Crystal, Space group, System, observed, Theory, Calculated energy band gap [eV]
Mg4CuZn, -, "thin film exposing the (100) face, about 13 Å thick, with Cd for the outermost Mg", -, HSE, 0.00
Mg2Sc2Ag3, R-3m, "(0001) surface, 7.1 Å film", -, HSE, 0.00
orthorhombic LiO (001), Pnma, 15.4 Å film, "bulk LiO (P63/mmc): optical gap 3.0 eV (powder, 295 K, UV/Vis diffuse reflectance)", HISS, 4.77
orthorhombic PtS2, Pnnm, -, PtS2 (P-3m1): band gap 0.95 eV (layer-type structure), r²SCAN, 0.00
Mg2IrZn2, C2/c, -, -, rMS-RPBEl, 0.00
Mg2STe, I-42d, -, -, HSE, 3.39
orthorhombic WPt3 (100), Pmmn, 6.8 Å film, -, HSE, 0.00
tetragonal TaRu2 (101), I41/amd, 7.6 Å film, -, HSEsol, 0.00